Q: What does GGA-PBEsol give for lonsdaleite Ge ((0001) biaxial strain, ε = +1.2%)?
A: The lowest optical phonon frequency at Γ (imaginary shown as negative) is 50.74 cm^-1.

In the lab, ZrN (Fm-3m) shows a volume of 11.99 Å³/atom (diffraction).
Q: What does GGA-PBEsol give for B1 ZrN?
A: The volume is 11.9 Å^3/atom.

Q: What does PET-OMat-S (machine-learned potential) give for 14H-SiC (uniaxial strain ∥ [1-100]: +1.6%, transverse dimensions constant)?
A: The energy relative to the unstrained structure is 3.887 meV per atom and the applied uniaxial stress (σ > 0 for tension) is 7.357 GPa.

Measurements on FeSi (phase not stated) find a saturation moment per atom of 0.1 μB (5 K, disordered alloy, per Fe atom, magnetisation measurements).
Q: What does GGA-PBE give for cubic FeSi in Fm-3m (remark: not the ground state)?
A: The magnetization M is 0.60 μB per atom.

Task: estimate the LDA (VWN) result for Fe5Co2PdNi2 in P4/mmm (at 6 GPa).
Answer: near-Fermi-level density of states (DOS, window half-width ≈ 0.2 eV) 1.159 states/eV per atom, degree of spin polarisation around E<sub>F</sub> -73.26 % and largest atomic spin magnetic moment 2.800 Bohr magnetons

Task: estimate the PET-MAD-S 1.6+D3(BJ) (machine-learned potential) result for monoclinic Sc<sub>5</sub>InN<sub>6</sub> in C2/m.
Answer: isotropic shear modulus μ (Hill approximation) 151.2 GPa, E<sub>VRH</sub> 361.8 GPa, isotropic Poisson ratio (VRH) 0.197, aggregate compressional wave velocity V<sub>P</sub> 8.809 km/s, aggregate shear-wave velocity V<sub>S</sub> 5.413 km/s and Debye temperature from elastic constants 791.1 K

Task: estimate the PET-OMAD-S (machine-learned potential) result for Mg3Ag13 in P4mm.
Answer: lowest optical phonon frequency at Γ (imaginary shown as negative) 45.35 cm^-1

Q: What does GGA-PBE give for rhombohedral Co<sub>3</sub>InSnS<sub>2</sub> in R-3m ((11-20) biaxial strain, ε = +1.5%)?
A: The energy relative to the unstrained structure is 3.999 meV per atom and the average in-plane stress (tensile positive) is 2.809 GPa.

Task: estimate the r2SCAN meta-GGA result for orthorhombic AlNbO<sub>4</sub> in Pbcn ((001) biaxial strain, ε = +1.2%) (remark: without LO-TO splitting).
Answer: highest Γ-point phonon frequency 842 cm^-1

Q: What does GGA-PBEsol give for rhombohedral W<sub>2</sub>MoN<sub>3</sub> in R32 (ordered, space group R32, 58% unlike pairs)?
A: The volume is 10.0 Å^3/atom.

Q: What does DFT-LDA give for orthorhombic BaPbZr<sub>2</sub>O<sub>6</sub> in Pmm2 (+3% [001] uniaxial strain)?
A: The effective mass of electrons is 0.66 mₑ.

Q: What does PET-OMAD-S (machine-learned potential) give for orthorhombic Na<sub>2</sub>PtO<sub>2</sub> in Immm (+2.4% biaxial strain parallel to (001), zero out-of-plane strain)?
A: The energy relative to the unstrained structure is 9.949 meV per atom and the average in-plane stress (tensile positive) is 4.645 GPa.

Q: What does PBEsol+D3(BJ) give for tetragonal ordered Cd<sub>0.5</sub>Hg<sub>0.5</sub>BrI in P-4m2 ((001) biaxial strain, ε = -1.5%)?
A: The calculated energy gap is 1.18 eV.

Q: What does GGA-PBE give for trigonal ordered Rb<sub>0.5</sub>Li<sub>1.5</sub>O in P-3m1 (remark: doubtful: the cell is unstable against strain in DFT)?
A: The second-order elastic constant C<sub>11</sub> is 14.16 GPa, the second-order elastic constant C<sub>12</sub> is 15.60 GPa, the second-order elastic constant C<sub>13</sub> is 6.07 GPa, the second-order elastic constant C<sub>33</sub> is 11.15 GPa and the second-order elastic constant C<sub>44</sub> is 2.25 GPa.

Q: What does DFT-LDA give for rhombohedral InBP<sub>2</sub> in R3m ((0001) biaxial strain, ε = -3.6%)?
A: The volume is 16.7 Å^3/atom.

As measured, MoO3 (Pnma) has a = 13.867, b = 3.695, c = 3.957 Å (orthorhombic alpha-MoO3, powder, the setting, XRD Rietveld refinement, on the paper's own axes) and a density of 4.69 g/cm³ (298 K).
Task: estimate the rev-vdW-DF2 result for α-MoO<sub>3</sub>.
Answer: unit cell dimension a 14.14 Å, lattice constant b 3.703 Å, c-axis lattice parameter 3.903 Å, ρ<sub>calc</sub> 4.680 g/cm³, ⟨d<sub>NN</sub>⟩ 1.770 Å and closest interatomic contact involving molybdenum 1.684 Å